Crystal & Symmetry & Case & Method & Remark & Result & experiment \\
\hline
AgGaSeS & P-4 & 2 + 2 superlattice & DFT-PBEsol & - & mean atomic volume 22.8 Å3/atom & - \\
ordered In$_{0.5}$Ga$_{0.5}$S & - & two-dimensional (2D) nanosheet & PBE+D3 & - & calculated direct band gap 2.122 eV & - \\
Zr2MoWGe4Si4 & Pmc21 & 2 + 2 superlattice & r2SCAN+SOC & doubtful: it includes the strain energy of another functional's geometry & formation energy per atom -0.18 eV/atom & - \\
NaLiBi$_{2}$Te$_{4}$ & I$\bar{4}$m2, no. 119 & 1 + 1 superlattice & AM05 & - & mean atomic volume 31.0 Å3/atom & - \\
GeSb$_{2}$Se$_{4}$ & - & two-dimensional (2D) nanosheet & DFT (LDA) & doubtful: it includes the strain energy of another functional's geometry & formation energy per atom -0.17 eV/atom & - \\
Ga2SeS & - & sheet & PBE+D3(BJ) & doubtful & EA 3.70 eV & - \\
Bi$_{2}$Te$_{2}$S & - & two-dimensional (2D) nanosheet, two layers, parallel, Te over S & rVV10 & - & EA 4.68 eV & - \\
LuTlPI & - & sheet & rVV10 & doubtful & ionization potential (IP) 5.46 eV & - \\
MoWRu$_{4}$Co$_{2}$ & P$\bar{6}$m2, no. 187 & 1 + 1 superlattice & MACE-MPA-0 (machine-learned potential) & - & isotropic shear modulus μ (Hill approximation) 107.7 GPa; Hill Young's modulus E$_{H}$ 287.8 GPa; elastic stiffness c11 431.0 GPa; elastic stiffness c12 211.3 GPa; elastic stiffness c13 212.4 GPa; elastic stiffness c33 510.2 GPa & - \\
PtS$_{2}$ & - & two-dimensional (2D) nanosheet & DFT-PBE & - & calculated direct band gap 1.912 eV & - \\
YPtZn & I4mm, no. 107 & - & PET-OMAD-S (machine-learned potential) & - & mean atomic volume 18.6 Å3/atom & - \\
K$_{2}$Cu$_{2}$MnCdS$_{4}$ & P$\bar{4}$m2, no. 115 & 1 + 1 superlattice & DFT-PBEsol & - & harmonic mean of the directional hole effective masses 0.776 m_0; largest atomic spin magnetic moment 3.959 Bohr magnetons & - \\
Ta$_{2}$WCo & Fm$\bar{3}$m, no. 225 & - & DFT (LDA) & doubtful: it includes the strain energy of another functional's geometry & formation energy per atom -0.04 eV/atom & - \\
LaCoNiGe$_{2}$ & P4/nmm, no. 129 & 1 + 1 superlattice & DFT-r2SCAN & doubtful: it includes the strain energy of another functional's geometry & formation energy per atom -0.62 eV/atom & - \\
SiGe & I-4m2 & 3 + 3 superlattice & DFT-PBE & - & mean atomic volume 22.0 Å3/atom & - \\
Sc$_{2}$V$_{2}$AlGaAs$_{2}$ & Pm, no. 6 & 1 + 1 superlattice & PET-OMAD-S (machine-learned potential) & - & isotropic shear modulus μ (Hill approximation) 59.51 GPa; Hill Young's modulus E$_{H}$ 152.2 GPa; max. Γ phonon freq. (computed cell) 376.5 cm^-1 & - \\
Sn$_{4}$S$_{4}$SeTe$_{3}$ & Cm, no. 8 & - & DFT-PBEsol & - & mean atomic volume 26.8 Å3/atom & - \\
ordered Hf$_{0.5}$Zr$_{0.5}$Co$_{2}$ & F$\bar{4}$3m, no. 216 & 1 + 1 superlattice & PET-OMat-S (machine-learned potential) & - & Debye temperature from elastic wave velocities 367.2 K & - \\
HfSiC$_{2}$ & P6$_{3}$mc, no. 186 & - & MACE-MPA-0+D3(BJ) (machine-learned potential) & - & mean atomic volume 13.2 Å3/atom & - \\
As$_{2}$FeGaO$_{6}$ & R3m, no. 160 & - & HSE03 & not the ground state & calculated E$_{g}$ 2.62 eV & - \\
Cu$_{2}$In$_{5}$Sn & P4mm, no. 99 & - & revTPSS & - & DOS near E$_{F}$ (about ±0.4 eV) 0.379 states/eV per atom & - \\
antifluorite Na$_{2}$Se & - & - & SevenNet-l3i5 (machine-learned potential) & - & mean atomic volume 26.7 Å3/atom & volume 26.31 Å³/atom (diffraction) \\
Ba$_{2}$TiSnO$_{6}$ & P4/mmm, no. 123 & - & DFT (LDA) & - & formation energy per atom -3.07 eV/atom & - \\
Mo$_{2}$P$_{2}$O & R$\bar{3}$m, no. 166 & - & DFT (LDA) & - & DOS near E$_{F}$ (about ±0.4 eV) 0.585 states/eV per atom & - \\
MoTe$_{2}$ & - & two-dimensional (2D) nanosheet, two layers, turned 180°, Te over a hollow & DFT (LDA) & - & EA 4.03 eV & - \\
PdFe$_{2}$ & I4/mmm, no. 139 & - & revTPSS & - & calculated E$_{g}$ 0.00 eV & - \\
Ru$_{2}$Co$_{3}$Ni$_{3}$ & P$\bar{4}$m2, no. 115 & - & DFT-PBE & - & magnetization M 1.11 μB/atom & - \\
α-Hf & - & - & SCAN & - & DOS near E$_{F}$ (about ±0.4 eV) 0.797 states/eV per atom & - \\
Tl$_{2}$TeCl$_{6}$ & Fm$\bar{3}$m, no. 225 & - & GW (G0W0@PBE) & - & calculated E$_{g}$ 3.32 eV & - \\
Ag$_{2}$Cu$_{4}$SnAu & P3m1, no. 156 & 1 + 1 superlattice & PBE+D3(BJ)+SOC & - & DOS near E$_{F}$ (about ±0.4 eV) 0.317 states/eV per atom & - \\
NaLiTaNbO6 & R3 & 2 + 2 superlattice & SevenNet-0 (machine-learned potential) & - & formation energy per atom -2.58 eV/atom & - \\
A15 Nb$_{3}$Sn & - & - & DFT-PBEsol & - & calculated E$_{g}$ 0.00 eV & band gap 0 eV (A15, a metal, no gap) \\